First-principles data

r²SCAN predicts that Li4Cu2NiO5 (space group C2/m) has a theoretical least direct gap of 1.38 eV.
HSE06 predicts that cotunnite SrF$_2$ (remark: without LO-TO splitting) has a top optical phonon of 367 cm-1. As measured, SrF2 (fluorite, Fm-3m) has a highest zone-centre phonon of 383 cm⁻¹ (300 K).
r2SCAN+rVV10 predicts that Pt3Bi2 (space group P-6m2) has an energy of formation of 0.04 eV/atom.
r²SCAN predicts that Bi$_2$Rh$_6$Cs$_3$As$_4$ (space group I4/mmm, No. 139) has a ratio of the middle to the lowest plasma frequency of 3.9.
r²SCAN gives InYS$_2$ (space group R-3m, No. 166) a density of 4.32 g/cm³, an energy above competing phases of 58 meV/atom and a cohesive energy of 4.73 eV/atom.
r2SCAN+rVV10 gives In4Sn (space group I4/m) a share of sunlight that a flat surface absorbs of 11 %, a plasmonic quality −ε1/ε2 at 633 nm of 2.10, a reflectance at 633 nm of 88 %, a transmittance of daylight through a film 10 nm thick of 13 %, a contrast of the reflectance between polarisations at 633 nm of 3 points and a mean ε2 of the transitions between bands from 800 to 2500 nm of 54.3.
r2SCAN+rVV10 gives La$_2$H$_5$ (space group R-3m, No. 166) an energy of formation of -0.71 eV/atom.
phonons alone in r2SCAN, at 300 K predicts that Pd$_4$RhScH$_4$ (space group Cmmm, No. 65) has a mean free path of electrons at 300 K in r2SCAN of 4.2 nm.
HSE06 gives lautite (CuAsS) (space group Pnma, No. 62) a net moment of 0.00 μB/atom.
r2SCAN+rVV10 with independent particles and HSE06's gap, where absorption reaches 1 per μm predicts that TlNa$_3$F$_6$ (space group R3, No. 146) (gap: HSE06, wavelength: 589, thickness: 500) (remark: by direct transitions alone, 0.41 eV above the indirect gap) has a photon energy at which absorption reaches 1 per μm of 5.90 eV.
GGA-PBEsol gives monoclinic NbAlO$_4$ an electronic permittivity of 4.19, a lowest optical vibration at Γ of 120 cm⁻¹, a highest vibration at Γ, with the longitudinal shift of 1022 cm⁻¹ and a mean frequency of the polar vibrations of 349 cm⁻¹.
GGA-PBE gives NiScAsH (space group P3m1, No. 156) an energy of formation of -0.77 eV/atom.
r²SCAN predicts that AlGaO$_3$ (space group R-3, No. 148) has an electronic permittivity by r2SCAN of 3.50.
HSE06 gives AlCdSbSe (space group Pmn2$_1$, No. 31) a theoretical least direct gap of 1.48 eV.
r2SCAN+rVV10 predicts that TlBaH$_3$ (space group Pm-3m, No. 221) has a density of 6.65 g/cm³, an energy above competing phases of 365 meV/atom, a cohesive energy of 2.35 eV/atom and a states at Fermi level of 0.24 per eV per atom.
r2SCAN+rVV10 predicts that SnIBr (space group Pnma, No. 62) has a frequency of the strongest Raman line of 117 cm⁻¹, a scattering efficiency of the strongest Raman line above 50 cm⁻¹ of 2189.0 10⁻⁹ per cm and steradian, a scattering efficiency of all the Raman lines above 50 cm⁻¹, longitudinal ones aside of 8951.9 10⁻⁹ per cm and steradian, a share of the strongest Raman line in the area of all above 50 cm⁻¹, longitudinal ones aside of 24 % and a highest vibration at Γ, without the longitudinal shift of 165 cm⁻¹.
GGA-PBEsol gives RuCaGe (space group P4/nmm, No. 129) a volume of 20.2 Å³/atom.
r²SCAN gives UO2(SO3) (space group P21/m) a volume of 16.1 Å³/atom.
r2SCAN+rVV10 predicts that cubic perovskite CsHgF3 (space group Pm-3m) has a density of 6.85 g/cm³, an energy above competing phases of -16 meV/atom and a cohesive energy of 3.09 eV/atom.
PBEsol, from the optical spectrum gives HfInS$_2$ (space group R-3m, No. 166) (wavelength: 633, thickness: 10) a plasma energy of the free electrons of 4.44 eV.
r²SCAN predicts that TaBiSrBaO$_6$ (space group P2$_1$, No. 4) has a density of 7.68 g/cm³, an energy above competing phases of 23 meV/atom and a cohesive energy of 5.88 eV/atom.
optB86b-vdW predicts that CuI (space group P6$_3$/mmc, No. 194) has a volume of 27.4 Å³/atom. In experiments on CuI (F-43m), the volume is 29.08 Å³/atom (diffraction).
r²SCAN predicts that Ag$_2$NaHS$_2$ (space group P3m1, No. 156) has a density of 4.58 g/cm³.
PBEsol with the coupling to phonons gives Hg$_2$AgSc (space group Fm-3m, No. 225) a Sommerfeld coefficient γ of 6.56 mJ/(mol K²).
LDA predicts that AlNb$_3$B$_5$ (space group P-62m, No. 189) has a volume of 10.0 Å³/atom.
r2SCAN+rVV10 predicts that CsScBr3 (space group P63/mmc) has a volume of 31.8 Å³/atom.
r2SCAN+rVV10 predicts that Ni$_2$K$_3$P$_2$ (space group C2/m, No. 12) (element: Na) has a mean binding energy of Na in the voids of -0.16 eV per atom, a mean voltage on filling with Na of -0.16 V, a swelling on filling with Na of 79.4 %, a Na atoms taken up per formula unit of 2 and an energy above rivals once filled with Na of 79 meV per atom.
HSE06+D3 gives Be$_2$Li$_2$Se$_3$ (space group R-3m, No. 166) an energy of formation of -0.94 eV/atom.
r²SCAN gives RuFeP$_8$ (space group C2, No. 5) a density of 4.53 g/cm³, an energy above competing phases of 43 meV/atom and a cohesive energy of 4.20 eV/atom.
r2SCAN+rVV10 predicts that Y$_2$TeI (space group R-3m, No. 166) has an energy of formation of -1.11 eV/atom.
r²SCAN gives InCdRh$_3$Y (space group P3m1, No. 156) a density of 9.98 g/cm³, a cohesive energy of 4.60 eV/atom and a states at Fermi level of 0.238 per eV per atom.
HSE06 predicts that BiNa$_2$SbO$_6$ (space group R3, No. 146) has a theoretical least direct gap of 3.26 eV.